First-principles data

RPBE run on Si3CGe2 (space group P3m1), neutral C-on-Ge antisite (site 1 of 2), 24-atom cell finished: N(E) within ~0.4 eV of E_F = 0.125 states/eV per atom
DFT (PBEsol) run on cubic SnSi₃Ge₄ (space group P4̄3m, no. 215) finished: mean atomic volume = 23.4 Å3/atom
DFT (PBE) run on Ge-IV finished: mass per unit volume = 5.487 g/cm³, mean distance to the closest neighbouring atom = 2.478 angstrom, unit-cell parameter a = 7.059 angstrom, average distance between Ge and its 4 nearest neighbours = 2.524 angstrom; vs expt.: density 5846 kg/m³ (δ, cubic, metastable, decompressed from high pressure), a = 6.932 Å
rSCAN run on Ba3SrS4 (space group Pm-3m), La substituting for Sr, 1 in 4 finished: calculated width of the largest electronic gap close to E_F = 2.439 eV, calculated highest occupied to lowest unoccupied eigenvalue gap = 0.000 eV
r²SCAN+D3(BJ)-ATM run on tetragonal SnCuO₂ (space group P4mm, no. 99), 2D sheet, 1L finished: cleaving energy = 0.26 J/m^2
rev-vdW-DF2 run on rhombohedral PbBr₂ (space group R3̄m, no. 166) finished: formation energy per atom = -1.13 eV per atom; vs expt.: PbBr2 (Pnma): formation enthalpy -279 kJ/mol
DFT-LDA run on VTeSe, Ta substituting for V in a sheet, 25% Ta (remark: doubtful) finished: work function = 5.13 eV
DFT (PBE) run on monoclinic ZrO2 (space group P21/c) finished: shortest interatomic distance = 2.059 angstrom
DFT-LDA run on trigonal Hf₂Te₃Se (space group P3m1, no. 156) (remark: doubtful: it includes the strain energy of another functional's geometry) finished: mixing enthalpy with respect to P3̄m1 HfSe₂ and P3̄m1 HfTe₂ = 6.349 meV per atom
DFT (PBEsol) run on (110)-oriented tetragonal TaTiC₂ surface (space group P4/mmm, no. 123), 6.6 Å thick layer finished: work function = 3.80 eV
rSCAN run on monoclinic Sn₂GeSi₅C₄ (space group Pm, no. 6) finished: N(E) within ~0.4 eV of E_F = 0.172 states/eV per atom
r2SCAN meta-GGA run on hexagonal TiO₂ (space group P6₂22, no. 180) (remark: doubtful: it includes the strain energy of another functional's geometry) finished: formation energy per atom = -3.22 eV per atom; vs expt.: TiO2 (orthorhombic): formation enthalpy -912 kJ/mol (293 K)